vdW-DF-cx run on hexagonal IrSi3 (P6_3mc, hexagonal) finished: lattice constant a = 4.766 Å, c-axis length = 6.288 Å [measured: a = 4.351, c = 6.622 Å (diffraction)]
r²SCAN0 run on monoclinic Ga4BaSe7 (Pc, monoclinic) finished: lattice constant a = 7.664 Å, lattice parameter b = 6.559 Å, c-axis length = 14.833 Å, ∠(a, c) = 120.90 ° [measured: a = 7.625, b = 6.511, c = 14.702 Å (X-ray diffraction, on the paper's own axes)]
GGA-PBEsol run on rhombohedral TiCoO3 (R-3, rhombohedral) finished: lattice constant a = 4.980 Å, c-axis length = 13.822 Å [measured: a = 5.044, c = 13.961 Å (ilmenite)]
GGA-PBEsol run on antifluorite Li2S (Fm-3m, cubic) finished: lattice constant a = 5.655 Å [measured: a = 5.719 Å (fluorite)]
r²SCAN run on FeSi-type OsSi finished: lattice constant a = 4.761 Å [measured: a = 4.727 Å (experimental value quoted from Göransson et al.)]
vdW-DF-cx run on cubic perovskite TiBaO3 finished: lattice constant a = 3.978 Å [measured: a = 4 Å (cubic perovskite, approximate)]
vdW-DF-cx run on tetragonal CrYO4 (I4_1/amd, tetragonal) finished: lattice constant a = 7.121 Å, c-axis length = 6.238 Å [measured: a = 7.089, c = 6.281 Å (zircon, 300 K, powder XRD)]
BEEF-vdW run on tetragonal ZnEu2Ge2OS6 (P-42_1m, tetragonal) finished: lattice constant a = 9.515 Å, c-axis length = 6.244 Å [measured: a = 9.397, c = 6.159 Å (powder XRD)]